Benchmark for NaAlI4 (Pnma)

Volume
- calculated, r2SCAN+rVV10: 39.61 Å³/atom
- experiment: 41.29 Å³/atom (diffraction)